Calculated properties

monoclinic La₉Ta₂PoO₂₁ (C2/m, No. 12) was studied in r²SCANh, where its net spin moment equals 0.00 μ_B/atom.
rhombohedral CsGd₃Cu₂O₆ (R3̄m, No. 166) was studied in r²SCAN+U+rVV10, where its maximum magnetic moment on an individual atom equals 6.85 Bohr magnetons, its μ_0M_s equals 0.00 T and its energy of the lowest non-ferromagnetic order relative to the ferromagnetic state equals -5 meV per magnetic atom.
PbSc7In7GeF48 (P1) was studied in r²SCAN0, where its calculated band gap Eg equals 6.75 eV.
Within r²SCAN, tetragonal TaPt₅Be (P4/mmm, No. 123) is found to have a V/N of 14.8 Å³ per atom.
monoclinic LiZn₂InSeS₃ (P2/m, No. 10) was studied in G0W0 from r²SCAN, where its calculated electronic energy gap Eg in the G0W0 approximation equals 3.00 eV.
Within HSE06, orthorhombic Nd₆GeV₅O₂₄ (Imm2, No. 44) (remark: 4f levels left out) is found to have a calculated band gap Eg of 0.68 eV.
Within r²SCAN, the (110) surface of GaTiO3F (P4/m) is found to have a surface energy σ of 0.45 J/m^2.
Within r²SCAN, a neutral nickel monovacancy in cubic Ni₉Al₄Si₁₂ (F4̄3m, No. 216) is found to have a M_tot(with vacancy) − M_tot(pristine) of 0.00 Bohr magnetons.
The (111) surface of MnP-type PdSi (Pnma) was studied in r²SCAN+rVV10, where its workfunction equals 4.84 eV.
Within HSE06, trigonal CuReO₄ (P3₁21, No. 152) is found to have a calculated Eg (direct) of 2.71 eV.
orthorhombic Zr₃Nb₂MnGe₃ (Immm, No. 71) was studied in r²SCAN, where its ρ_calc equals 7.42 g/cm³, its ΔE vs. competing phases equals 48 meV atom⁻¹, its E_coh per atom equals 5.68 eV atom⁻¹ and its DOS at EF equals 0.42 per eV per atom.
Within HSE06, cubic ZrSe₂ (Fd3̄m, No. 227) is found to have a V/N of 26.6 Å³ per atom.
tetragonal SrIr₄In₂Ge₄ (I4̄2m, No. 121) was studied in HSE06, where its calculated Eg (direct) equals 0.96 eV, its calculated E_gap with SO coupling equals 0.42 eV, its ρ_calc equals 10.89 g/cm³ and its ΔE vs. competing phases equals -50 meV atom⁻¹. Experimentally, SrIr4In2Ge4 (I-42m) has a band gap of 0.25 eV (optical).
Within an optimally tuned hybrid (PBE-based, with a spin-orbit correction), orthorhombic InGeSiAs (I2₁2₁2₁, No. 24) is found to have a calculated band gap indirectness (E_dir − Eg) from the optimally tuned hybrid of 0.00 eV.
ZnBeSe2 (P-4m2) was studied in HSE06, where its calculated Eg (direct) equals 3.57 eV and its calculated E_gap with SO coupling equals 3.40 eV.
monoclinic La₅BiTi₆Sb₆O₃₆ (C2, No. 5) was studied in HSE06, where its V/N equals 13.4 Å³ per atom.
Within r²SCAN, the (311) surface of Mg2Ir5AlB2 (P4/mbm) is found to have a workfunction of 4.72 eV.
hexagonal SrSi₄O₉ (P6̄c2, No. 188) was studied in HSE06 with spin-orbit coupling where it matters, at 300 K, where its electron density-of-states effective mass (HSE06) equals 0.53 m_e.
KFe8Sc15S32 (R-3m) was studied in HSE06, where its calculated band gap Eg equals 0.94 eV.
Within r²SCAN, monoclinic AlO(OH) (Cm, No. 8) is found to have a shear modulus G of 65 GPa and a Young's modulus (Y) of 160 GPa. In the lab, AlO(OH) (Pmn21) shows a shear modulus of 145.2 GPa (single crystal, Brillouin scattering).
Within r²SCAN+rVV10, Cu2CdSiS4 (P-1) is found to have a V/N of 19.8 Å³ per atom. Experimentally, Cu2CdSiS4 (Pmn21) has a volume of 19.24 Å³/atom (diffraction).
hexagonal EuTa₇O₁₉ (P6̄c2, No. 188) was studied in r²SCAN, where its ρ_calc equals 8.56 g/cm³, its ΔE vs. competing phases equals -14 meV atom⁻¹ and its E_coh per atom equals 7.29 eV atom⁻¹.
Within r²SCAN+rVV10, triclinic Ag₅Cd₃MnAlGe₂Te₆Se₆ (P1, No. 1) (remark: the magnetic order is undecided) is found to have a net spin moment of 0.21 μ_B/atom.
Within r²SCAN+rVV10, monoclinic CsSc₅Hf₂Se₆S₆ (C2/m, No. 12) is found to have an average surface energy of the equilibrium crystal shape of 0.41 J/m^2, a Wulff area fraction of the main facet family of 52 %, a flatness of the Wulff polyhedron of 2.27, a particle elongation (Gibbs–Wulff construction) of 1.09, an equilibrium morphology sphericity of 0.79 and a formation energy ΔEf for a 5 nm crystallite of -1.847 eV atom⁻¹.
monoclinic LiCa₄LaMg₂S₈ (C2/m, No. 12) was studied in r²SCAN, where its E_form equals -2.13 eV atom⁻¹.
Within r²SCAN, cubic Sc₃InO₆ (Ia3̄, No. 206) is found to have an E_form of -3.33 eV atom⁻¹.
Within r²SCAN, monoclinic C₂SF₆ (P2₁/m, No. 11) is found to have a high-frequency dielectric constant ε∞ (r2SCAN) of 2.10.
orthorhombic Ca₄La₆IrPd₃₉Al₁₀ (Pmm2, No. 25) was studied in r²SCAN, where its incompressibility equals 125 GPa.
Within r²SCAN, interstitial He in Mn3WN4 (Pmn21) is found to have an Eb of one added He atom of -1.36 eV, a ΔV_rel(He_i) of 4.5 Å3 and a M_tot(host cell + one He atom) − M_tot(host cell) of 0.00 Bohr magnetons.
tetragonal Ca₂LaMg₂Si₂O₈(AsO₄) (I4₁/acd, No. 142) was studied in r²SCAN, where its shear modulus G equals 73 GPa and its Young's modulus (Y) equals 185 GPa.
orthorhombic MgGe₂O₅ (Cmcm, No. 63) (ion: Cu, by: interstitial, directions: 1) was studied in HSE06 (on a learned potential's structures, which DFT didn't relax again where its forces were small, with any size correction from that potential's own relaxations, and in HSE06's lattice), where its copper interstitial migration energy along the most favorable pathway (HSE06) equals 1.80 eV.
Within r²SCAN+rVV10, tetragonal BeSnP₂ (P4̄m2, No. 115) is found to have a ρ_calc of 3.96 g/cm³, a ΔE vs. competing phases of 14 meV atom⁻¹ and an E_coh per atom of 3.90 eV atom⁻¹.